* GaKS$_{4}$Si in I$\bar{4}$: r²SCAN ε(0) 7.2
* CdSSb$_{4}$Tl$_{4}$ in R3m: PET-MAD-S 1.6 (machine-learned potential) formation enthalpy -0.04 eV per atom
* AlLaO$_{3}$ in R$\bar{3}$: GGA-PBEsol lowest q = 0 optical phonon frequency ν$_{opt}$ (minus sign if imaginary) 132.1 cm^-1, direction-averaged optical dielectric constant 4.464, mean long-wavelength refractive index 2.113, birefringence Δn (n$_{e}$ − n$_{o}$) -0.041; vs experiment: AlLaO3 (phase not stated): electronic permittivity = 4, refractive index = 4.98 (at 299792 nm, at 1 THz)
* AgBr$_{3}$Mg in R$\bar{3}$: GGA-PBEsol mean atomic volume 26.5 Å^3/atom
* AuCaGaPd in R3m: PET-OMAD-S (machine-learned potential) mean atomic volume 20.2 Å^3/atom
* Cd$_{3}$LuY$_{2}$ in P$\bar{3}$m1: PET-OMat-S (machine-learned potential) mean atomic volume 25.9 Å^3/atom
* LiNOSn in R3m, on the lattice of LiGeNO: GGA-PBEsol calculated min. direct gap 1.459 eV
* OZn in R3m, +1.5% uniaxial strain along [0001]: PBEsol on HSE06 bands + SOC direction-averaged μ$_{e}$ at 300 K 368.2 cm²/Vs, electron mobility along the stress direction at 300 K 376.9 cm²/Vs; vs experiment: unstrained OZn (wurtzite, P63mc): electron mobility = 200 cm²/(V s) (bulk)
* In2At3 in I41/amd: GGA-PBEsol mass density 7.428 g/cm^3, average nearest-neighbor distance 3.386 Å, a 6.618 Å, unit-cell parameter c 17.55 Å, average distance from the In site to its 11 nearest neighbors 3.761 Å
* MnCo2Sn in Fm-3m: r²SCAN lowest q = 0 optical phonon frequency ν$_{opt}$ (minus sign if imaginary) 208.8 cm^-1
* CoIr$_{3}$W$_{2}$ in R$\bar{3}$m: MS-PBEl (remark: not the ground state) mean atomic volume 14.3 Å^3/atom
* CsBrF2 in Pnnm, +0.5% biaxial strain in the (010) plane: HSE calculated bandgap energy 5.19 eV
* Mg2ZnN2 in I4/mmm: r²SCAN mean atomic volume 11.8 Å^3/atom
* AgCu$_{2}$SbTe$_{4}$ in I$\bar{4}$2m, at 6 GPa: TASK DOS within ~0.2 eV of E$_{F}$ 0.077 states/eV per atom
* InB4As2P3 in R3m: r²SCAN formation enthalpy -0.07 eV per atom
* Sc3Ti3In2 in Amm2: r²SCAN magnetization M 0.77 Bohr magnetons per atom
* Ra2SeF2 in I4/mmm: GGA-PBEsol formation enthalpy -3.02 eV per atom
* AgAlCuGaO$_{4}$ in I$\bar{4}$: r²SCAN mass density 5.662 g/cm^3, average nearest-neighbor distance 1.896 Å, a 4.849 Å, unit-cell parameter c 8.286 Å, mean bond length at the Ag site for 4-fold coordination 2.331 Å, mean bond length at the Cu site for 4-fold coordination 2.160 Å
* AuNaS in Cmcm: GGA-PBEsol formation enthalpy -0.63 eV per atom
* Bi$_{2}$In$_{2}$Se$_{5}$ in P$\bar{3}$m1: r2SCAN+D3(BJ) formation enthalpy -0.49 eV per atom
* BaCCaF$_{2}$O$_{3}$ in P6$_{3}$/mmc: SevenNet-0 (machine-learned potential) (remark: without LO-TO splitting) maximum zone-center phonon frequency (no LO-TO splitting) 1401 cm^-1
* Hf$_{2}$MgTi in P4/mmm: mBEEF formation enthalpy 0.03 eV per atom
* Be$_{2}$STe$_{3}$Zn$_{2}$ in Pm: GGA-PBEsol (remark: doubtful) direction-averaged optical dielectric constant 7.699, mean long-wavelength refractive index 2.775
* CsLuInF7 in Amm2: DD-r2SCANH calculated bandgap energy 10.24 eV
* InOSc$_{2}$Ti in P4/mmm: SevenNet-0 (machine-learned potential) (remark: doubtful: it relaxed to a cell whose proportions differ from the given one's by over 8%; without LO-TO splitting) maximum zone-center phonon frequency (no LO-TO splitting) 389 cm^-1
* O$_{4}$SrY$_{2}$ in Fd$\bar{3}$m, on the lattice of SrIn2O4: DD-RSH-CAM calculated bandgap energy 7.32 eV; vs experiment: unstrained O4SrY2 (Pnma): band gap = 6.1 eV (vacuum-ultraviolet reflectance)
* Au$_{3}$In$_{2}$Mg in P$\bar{3}$m1: HSE calculated bandgap energy 0.00 eV
* Cu$_{3}$Mn in R$\bar{3}$m: PBEsol+DMFT (remark: not the ground state) highest long-lived on-site d-electron moment in the paramagnetic (PM) phase 3.506 μ_B, instantaneous d-shell moment (maximum over sites) 3.643 μ_B
* Pb$_{2}$SSe$_{2}$Sn$_{2}$Te in Pmmm: DFT-LDA maximum zone-centre phonon frequency ω$_{max}$ of the modelled cell 158.2 cm^-1
* AlSe$_{3}$SrTeTl in Aem2: r²SCAN (remark: without LO-TO splitting) maximum zone-center phonon frequency (no LO-TO splitting) 362 cm^-1
* HfLaNbO$_{6}$ in P$\bar{3}$1c, -1% biaxial strain in the (0001) plane: r2SCAN+D3(BJ)-ATM lowest q = 0 optical phonon frequency ν$_{opt}$ (minus sign if imaginary) 65.44 cm^-1, direction-averaged optical dielectric constant 4.307, mean long-wavelength refractive index 2.075, birefringence Δn (n$_{e}$ − n$_{o}$) -0.163
* GaInV$_{10}$ in C2/m: SG4 mean atomic volume 13.7 Å^3/atom